DFT results

Task: estimate the DFT-LDA result for MgYNi4 [F-43m].
Answer: electronic DOS in a window of about ±0.4 eV centered on the Fermi energy 0.872 states/eV per atom

Task: estimate the HSE06+D3(BJ) result for a freestanding sheet of HfSn₂S₄Se₂ [#12] (3-layer stack).
Answer: effective mass of electrons 0.60 m_0

Task: estimate the PBEsol+DMFT result for the (10-10) surface of ZrCrGe [P-62m] (11.7 Å film).
Answer: calculated Eg 0.00 eV

Q: What does HSE12 give for the (001) surface of LaRhSn2 [Cmcm] (6.9 Å film)?
A: The vacuum work function is 4.06 eV.

Task: estimate the HSE result for the ordered PbSe₀.₅Te₀.₅(101) surface [#129] (8.4 Å slab).
Answer: calculated min. direct gap 1.173 eV
Experimentally, bulk PbSe0.5Te0.5 (alloy, Fm-3m) has a band gap of 0.3 eV (300 K, optical gap).

Q: What does MACE-MPA-0 (machine-learned potential) give for the hexagonal YH₃O₃(101̄0) surface (10.8 Å slab)?
A: The specific surface energy is 0.33 J m⁻².

Q: What does AM05 give for MgLa₂Zn₄Si₃ [#21]?
A: The electronic DOS in a window of about ±0.4 eV centered on the Fermi energy is 0.325 states/eV per atom.

Task: estimate the HSE result for a neutral scandium antisite on the iridium site (ScIr) in Sc₃Ir₂Cu [#123] (supercell size: 24 atoms, reference: pure elements) (remark: doubtful: it includes the strain energy of another functional's geometry).
Answer: energy of formation 3.37 eV